First-principles data

Calculations on an indium-on-titanium substitution (In_Ti) in ordered BaZr0.5Ti0.5O3 (Fm-3m) (1 out of 4) with HSE06 hybrid DFT (remark: doubtful) yield a theoretical widest gap near the Fermi level of 3.544 eV, a net spin moment of the cell of 0.250 μB and a largest spin moment on one atom of 0.087 μB. In experiments on undoped BaZr0.5Ti0.5O3 (alloy, Pm-3m), the band gap is 3.3 eV (diffuse reflectance).
Calculations on Mg2Ga2Al3 (100) (C2/m) (t_film = 14.2 Å) with r2SCAN meta-GGA yield a density of states within about 0.2 eV of the Fermi level of 0.337 states/eV per atom.
With HSE06 hybrid DFT, we obtain for Rb2LiAlF6 (11-20) (P-3m1) (t_film = 8.8 Å) a theoretical band gap of 7.3 eV.
With SevenNet-0 (machine-learned potential), we obtain for Pd3Pt3AlIn (C2/m) a formation energy of -0.5 eV/atom.
Calculations on ordered AlP0.4As0.6 (100) (C2) (t_film = 17.7 Å) with HSE06 hybrid DFT yield an electron affinity of 4.4 eV.
Calculations on a niobium-on-silicon substitution (Nb_Si) (site 2 of 2) in y-yttrium pyrosilicate (1 out of 8) with HSE06 hybrid DFT yield a theoretical widest gap near the Fermi level of 3.648 eV, a theoretical gap between filled and empty levels of 2.367 eV, a net spin moment of the cell of 1 μB and a largest spin moment on one atom of 0.372 μB.
Calculations on the neutral uranium vacancy (V_U) in UPdGa (P31m) (27-atom host supercell, chemical potentials taken from the elemental phases) with HSE06 hybrid DFT (remark: doubtful: it includes the strain energy of another functional's geometry) yield a formation energy of 3.1 eV.
Calculations on As substituting for Mn in MnCo2Ge (Fm-3m) (25% As) with DFT-LDA yield a density of states within about 0.4 eV of the Fermi level of 0.692 states/eV per atom, a spin polarisation near the Fermi level of -14.07 %, a net spin moment of the cell of 17.53 μB and a largest spin moment on one atom of 3.041 μB.